DFT results

orthorhombic FeS<sub>2</sub>, uniaxial strain ∥ [001]: +1.5% by DFT-HSE06 → calculated min. direct gap 2.645 eV
ZnSiN<sub>2</sub> (#166) by PBEsol on HSE06 bands + spin-orbit coupling (remark: doubtful) → hole mobility within the (001) plane at room temperature 43.15 cm²/(V s), hole mobility parallel to c at room temperature 87.58 cm²/(V s), mean in-plane hole mobility at room temperature (plane of strain) 65.36 cm²/(V s), hole mobility perpendicular to the strained plane at room temperature 43.15 cm²/(V s)
Ba3MgS4 (Pm-3m) by DFT-PBEsol → m<sub>e</sub>* 0.18 m_0
ordered In<sub>0.5</sub>Ga<sub>0.5</sub>N (#160), uniaxial strain ∥ [0001]: -1.5% by PBEsol on HSE06 bands + spin-orbit coupling → isotropic average of the electron mobility at room temperature 2440 cm²/(V s), electron mobility μ<sub>e</sub> in the loading direction at room temperature 2544 cm²/(V s), average electron mobility perpendicular to the stress at room temperature 2388 cm²/(V s), directionally averaged hole mobility at room temperature 83.06 cm²/(V s), longitudinal hole mobility μ<sub>h</sub> (along the stress, T = 300 K) 35.23 cm²/(V s), average μ<sub>h</sub> normal to the stress axis at room temperature 107.0 cm²/(V s)
Pb2Si (Fm-3m) by DFT-PBEsol → electronic DOS in a window of about ±0.2 eV centered on the Fermi energy 0.431 states/eV per atom, mean magnitude of the group velocity on the Fermi surface 7.787 10⁵ m/s, isotropic shear modulus μ (Hill approximation) 6.35 GPa, E<sub>Hill</sub> 18.24 GPa, second-order elastic constant C<sub>11</sub> 64.22 GPa, second-order elastic constant C<sub>12</sub> 38.58 GPa
CaMg<sub>2</sub>N<sub>2</sub> (#164) by B3LYP → calculated min. direct gap 3.892 eV; vs experimental value: band gap 3.2 eV (trigonal P-3m1, powder, 300 K, diffuse reflectance)
GaAlP2 (P-4m2) by DFT-PBEsol → hole effective mass (harmonic mean over directions) 0.274 m_0
δ-TiN, +2.4% axial strain along [111] at fixed cross-section by DFT-PBEsol → calculated E<sub>gap</sub> 0.0 eV; vs experimental value: unstrained TiN (rock-salt (B1), Fm-3m): band gap 0 eV (a metal, no gap)
PtRuAgAl (F-43m) by DFT-PBEsol (remark: without LO-TO splitting) → highest-frequency Γ mode without LO–TO splitting 255 cm^-1
cubic AlSb by DFT-PBE → mean atomic volume 30 A^3/atom; vs experimental value: volume 28.86 Å³/atom (diffraction)
HfTaCN (#156) by WC (remark: doubtful: it includes the strain energy of another functional's geometry) → heat of formation -1.3 eV per atom
TaWMoN<sub>3</sub> (#156) by DFT-PBEsol → mean atomic volume 10 A^3/atom